Simulation summary

| compound | symmetry | system | theory | result | experiment |
|---|---|---|---|---|---|
| TaWO₅ | C2/c | - | r²SCAN+U, by a search for non-collinear orders | total magnetization from a noncollinear calculation 0.00 μB per formula unit | - |
| MnCoGa₂ | I4/mmm | - | r2SCAN | net spin moment 0.00 Bohr magnetons per atom | MnCoGa2 (Fm-3m): saturation moment per atom = 0.335 μB (5 K, magnetometry) |
| SrScCoRuAg | Pm | - | r2SCAN | enthalpy of formation -0.28 eV atom⁻¹ | - |
| Nb2Rh2B3 | P-3 | - | r2SCAN | V/N 11.5 A^3/atom | - |
| ordered Hg₀.₅Zn₀.₅Se | I4̄2d | - | r2SCAN | enthalpy of formation -0.55 eV atom⁻¹ | - |
| LaRhCuZn | P2/m | - | r²SCAN+rVV10 | net spin moment 0.00 Bohr magnetons per atom | - |
| Cd₃Cr₉TeS₁₅ | Pm | - | r2SCAN | elastic shear modulus 32 GPa; Young's modulus 86 GPa | - |
| Sn | P6₁22 | nonmagnetic calculation | r2SCAN | V/N 38.1 A^3/atom | Sn (I41/amd): volume = 27.06 Å³/atom (298 K, diffraction) |